DFT results

When TiPdS2 (space group P-6m2) is calculated with HSE06 hybrid DFT, the bulk modulus is 98 GPa.
We ran HSE06 hybrid DFT on InAlO3 (space group #161) and found that its calculated direct gap Eg,dir is 4.123 eV.
When C10H8Br2Cl2N2Pd (space group #2) (external pressure of 0.5 GPa) is calculated with r2SCAN+D3(BJ)-ATM, the calculated direct gap Eg,dir is 2.792 eV.
When PdPtNiSi3 (space group #25) is calculated with DFT-LDA, the DOS near EF (about ±0.2 eV) is 0.337 states/eV per atom.
When Ni2Se3S (space group #12) (ordered C2/m structure with 33% unlike-atom pairs) is calculated with MACE-MPA-0 (machine-learned potential) (remark: doubtful: it includes the strain energy of another functional's geometry), the formation energy from the elements is -0.24 eV per atom.
We ran AM05 on HfWO5 (space group #12) (+0.5% [001] uniaxial strain) and found that its calculated VBM–CBM gap is 1.77 eV.
We ran PBEsol+DMFT on CaCuO2 (space group #65) and found that its largest paramagnetic-state d-shell local moment at long times is 0.780 μB and its largest equal-time local magnetic moment of any d shell is 0.916 μB.
We ran SOGGA on Ag2CdGeSe3Te (space group #8) (-0.5% [100] uniaxial strain) and found that its strain energy Es is 0.095 meV per atom and its uniaxial stress σ (positive in tension) is -0.221 GPa.
When Ca4CoNi3Ga8 (space group #8) is calculated with HSE06 hybrid DFT, the calculated VBM–CBM gap is 0.00 eV.
When Hg2Sn2S3Te (space group #8) is calculated with DFT (PBEsol), the D_calc is 7.363 g cm⁻³, the mean distance to the closest neighbouring atom is 2.643 Å, the lattice constant a is 13.68 Å, the lattice parameter b is 4.103 Å, the lattice constant c is 7.084 Å and the conventional unit cell angle β is 102.0 degrees.
When Fe6CN2 (space group #162) (external pressure of 5 GPa) is calculated with DFT (PBEsol), the volumetric change is -1.875 %.
When TiMo4Al (space group #12) ([001] axis strained by +1.5%, remaining dimensions unchanged) is calculated with r2SCAN meta-GGA, the DOS near EF (about ±0.2 eV) is 0.775 states/eV per atom, the strain energy Es is 3.207 meV per atom and the uniaxial stress σ (positive in tension) is 4.760 GPa.
We ran DFT (PBEsol) on YCuS2 (space group Pnma) and found that its total-energy difference E − E_C2/m is 12.42 meV per atom.
When BaSrCaFeO6 (space group #216) is calculated with OFR2, the DOS near EF (about ±0.2 eV) is 0.362 states/eV per atom, the spin polarization around the Fermi energy is -99.29 % and the largest local spin magnetic moment μ_spin is 2.257 μB.
We ran GW (G₀W₀@r2SCAN) on CuFeBr2I2 (space group P1) (+2% biaxial strain in the (001) plane, other dimensions held) and found that its calculated VBM–CBM gap is 1.95 eV.
When SrPbO2 (space group #164) is calculated with MACE-MPA-0 (machine-learned potential), the formation energy from the elements is -1.92 eV per atom.
When Ga7AlTe3Se5 (space group #156) (external pressure of 8 GPa) is calculated with rev-vdW-DF2, the calculated VBM–CBM gap is 0.16 eV.
We ran DFT (PBEsol) on CsAlSe2 (space group C2/c) and found that its bulk modulus is 15 GPa.
We ran r2SCAN meta-GGA on Cs2CaMgAg2S4 (space group #21) and found that its cell volume per atom is 29.5 Å^3/atom.
When UPdSn (space group #194) is calculated with HSE06 hybrid DFT, the cell volume per atom is 20.7 Å^3/atom.
When Al3NAs2 (space group P-3m1) is calculated with r2SCAN meta-GGA, the DOS near EF (about ±0.2 eV) is 0.231 states/eV per atom.
We ran HSE06 hybrid DFT on BaSr3O3 (space group #44) ((001) plane strained biaxially by -1%) and found that its longest center-to-vertex distance in the Sr coordination polyhedron is 2.467 Å.
When VIrSe4 (space group #12) is calculated with PBEsol+DMFT, the largest paramagnetic-state d-shell local moment at long times is 1.065 μB, the largest equal-time local magnetic moment of any d shell is 2.034 μB and the QP mass enhancement is 1.798.
When Y2Mn2Ga2B (space group C2/m) (+0.5% biaxial strain in the (100) plane) is calculated with HSE06 hybrid DFT, the calculated VBM–CBM gap is 0.00 eV.
When tritantalum pentanitride (Ta3N5) (space group #63) (+2.25% [001]/[010] shear strain) is calculated with DFT-LDA, the calculated direct gap Eg,dir is 1.353 eV.
We ran r2SCAN+D3(BJ) on C20H16 (space group P-1) (remark: doubtful: the cell isn't fully relaxed) and found that its cell volume per atom is 8.9 Å^3/atom. When C20H16 (P-1) is measured, the volume is 9.36 Å³/atom (143 K, diffraction).
When C7H5P (space group #7) is calculated with r2SCAN+rVV10, the me* is 2.03 m₀.
We ran HSE06 hybrid DFT on Fe6PtPd (space group #8) and found that its DOS near EF (about ±0.4 eV) is 0.346 states/eV per atom, its spin polarization around the Fermi energy is -54.31 % and its largest local spin magnetic moment μ_spin is 3.235 μB.
We ran DFT (PBEsol) on rock-salt vanadium(IV) carbide (space group #225) and found that its D_calc is 5.957 g cm⁻³, its mean distance to the closest neighbouring atom is 2.063 Å, its lattice constant a is 4.125 Å and its shortest interatomic distance involving V is 2.063 Å. Experimentally, it has a density of 5.77 g/cm³ (face-centred cubic) and a = 4.165 Å (B1).
We ran DFT (PBEsol) on Fe2Ir5Si (space group #55) (remark: not the ground state) and found that its isotropic aggregate VP is 4.915 km s⁻¹, its S-wave velocity of the polycrystalline material is 2.647 km s⁻¹ and its θD from elastic constants is 372.2 K.
When CaSnS2 (space group #74) is calculated with DFT-LDA (remark: doubtful: it includes the strain energy of another functional's geometry), the formation energy from the elements is -1.55 eV per atom.
We ran DFT (PBEsol) on EuAuP (space group #119) and found that its bulk modulus is 85 GPa.